Compound & Space group & Case & Theory & Result & measured \\
\hline
monoclinic NbVO₅ & Cm, no. 8 & - & DFT-HSE06 & computed minimum vertical band gap 3.397 eV & - \\
Ba2Ni5Ge4 & C2/m & -1.6% biaxial strain in the (010) plane & DFT-PBEsol & volume per atom 18.1 Å^3/atom & - \\
tetragonal HfTiO₄ & I-4m2, no. 119 & +1.5% biaxial strain in the (110) plane, other dimensions held & DFT (LDA) & energy relative to the unstrained structure 6.659 meV per atom; ⟨σ_∥⟩ (tension positive) 6.045 GPa & - \\
NiS & Fm-3m & +1% biaxial strain in the (001) plane & revPBE & volume per atom 13.6 Å^3/atom & unstrained NiS (R3m): volume = 13.96 Å³/atom (diffraction) \\